DFT results

Crystal, Space group, Case, measured, Functional, Remark, Result
C5H10N2NiO8, "P-1, no. 2", under 4 GPa, -, HSE06, -, maximum local spin moment 1.748 μ_B
potassium rubidium uranium oxide KRbU2O6, "Fm-3m, no. 225", -, -, PBEsol+SOC, -, maximum local spin moment 0.816 μ_B; maximum absolute local orbital moment 0.916 μ_B
magnesium vanadium zirconium oxide MgV2ZrO6, "R3, no. 146", magnetic ordering: ferromagnetic, -, GGA-PBEsol, -, maximum local spin moment 1.799 μ_B
TiNiPb, F-43m, on the lattice of TiPtPb, -, r²SCAN, -, maximum local spin moment 0.000 μ_B; Voigt-Reuss-Hill Poisson ratio ν_VRH 0.225; longitudinal sound velocity vl (polycrystalline) 3.663 km s⁻¹; polycrystalline transverse sound velocity 2.182 km s⁻¹; θD^el 261.4 K
iron gallium iodide FeGaI6, "Cm, no. 8", -, -, LDA, -, maximum local spin moment 3.396 μ_B; hole effective mass (harmonic mean over directions) 1.409 m0
nickel molybdenum oxide Ni2Mo3O8, "P63mc, no. 186", ε_biax = -2% in the (0001) plane, "unstrained Ni2Mo3O8 (hexagonal, polar honeycomb M2Mo3O8 type, P63mc): ordered moment 1.47 μB (single crystal, for Ni, 2 K, single-crystal neutron diffraction)", HSE06, doubtful: a label or description may not fit the structure that was computed, maximum local spin moment 1.722 μ_B
GdAgOSe, "P4/nmm, no. 129", -, -, rMS-RPBEl, -, maximum local spin moment 6.808 μ_B
strontium calcium ruthenium oxide Sr2CaRuO6, "I4/m, no. 87", "(001) in-plane biaxial strain of -2.4%, no out-of-plane cell relaxation", -, HSE06, -, maximum local spin moment 1.168 μ_B; energy difference ΔE with respect to the unstrained lattice 14.18 meV per atom; ⟨σ∥⟩ (tension positive) -7.447 GPa